First-principles data

La3SiTe2 (Fddd), (102) surface
functional: r²SCAN+rVV10
E_surf: 0.8 J/m2

barium copper fluoride Ba2CuF6 (Cmce)
functional: PBE0
calculated E_g: 5.7 eV

SmHO (P4/nmm)
functional: r²SCAN
atomic volume: 14 Å^3/atom

C18S2F10 (P-1), (100)-oriented surface
functional: r²SCAN+D4
E_surf: 0.1 J/m2

Mn5Al (P-3m1)
functional: r²SCAN
G-modulus: 57 GPa
elastic modulus: 138 GPa

B20 RhSi (P213)
functional: r²SCAN
E_form: -0.8 eV atom⁻¹
experiment: formation enthalpy = -122.17 kJ/mol

Mg2PN3 (Cmc21)
functional: r²SCAN
density ρ: 3.12 g/cc
signed distance to the hull of all other phases (positive above): -244 meV per atom
cohesive energy E_c: 4.65 eV atom⁻¹

lanthanum nickel telluride La12Ni6Te (Im-3), (211)-oriented surface, no spin
functional: r²SCAN
E_vac − E_F: 2.7 eV

Y-Pt-Zn compound YPt2Zn4 (P42/mnm), (301)-oriented surface
functional: r²SCAN
E_surf: 1.3 J/m2

Sr2Sn(OH)8 (P21/c), (010)-oriented surface
functional: r²SCAN+rVV10
E_surf: 0.6 J/m2

Ga2SiTe (I-42d)
functional: HSE
HSE06 Young's modulus: 87 GPa
G-modulus: 35.1 GPa
bulk modulus calculated with the HSE06 hybrid functional: 56 GPa
Poisson ratio ν of the polycrystalline aggregate: 0.242

Th5PSe4 (I4/mmm)
functional: derived from the RPA on the volume (on r²SCAN's orbitals)
thorium mass per unit volume (RPA): 7.54 g/cc

KMo3S3 (P63/m)
functional: r²SCAN
atomic volume: 21 Å^3/atom

BaNb2O3(PO4)2 (R-3m)
functional: r²SCAN
density ρ: 3.95 g/cc
signed distance to the hull of all other phases (positive above): 4 meV per atom
cohesive energy E_c: 6.16 eV atom⁻¹

titanium arsenide Ti4As3 (I-43d), (110)-oriented surface
functional: r²SCAN
E_surf: 1.5 J/m2

La-Mg-Ga compound LaMgGa (P-62m)
functional: r²SCAN+rVV10
density ρ: 5.09 g/cc
signed distance to the hull of all other phases (positive above): -45 meV per atom
cohesive energy E_c: 3.57 eV atom⁻¹
electronic density of states at the Fermi level N(E_F): 0.16 per eV per atom

half-Heusler LiMgP (F-43m)
functional: r²SCAN
B_0: 57 GPa

orthorhombic GeS
functional: rev-vdW-DF2
atomic volume: 21 Å^3/atom
experiment: volume = 20.54 Å³/atom (diffraction)

Bi3SbS6 (P21/m), (301) surface
functional: r²SCAN+rVV10
E_surf: 0.4 J/m2

barium vanadium oxide Ba2VO4 (P21/c)
functional: r²SCAN
atomic volume: 17 Å^3/atom

Ag3Mg4F12 (Im-3)
functional: r²SCAN
E_form: -2.9 eV atom⁻¹

Zn2Sn2Sb3N (C2)
functional: r²SCAN
density ρ: 6.03 g/cc
signed distance to the hull of all other phases (positive above): 134 meV per atom
cohesive energy E_c: 2.71 eV atom⁻¹
electronic density of states at the Fermi level N(E_F): 0.02 per eV per atom

A-site-ordered perovskite LaMn3Cr4O12
functional: r²SCAN+U
E_form: -2.5 eV atom⁻¹

Y-Rh compound YRh3 (P63/mmc)
functional: r²SCAN
G-modulus: 69 GPa
elastic modulus: 185 GPa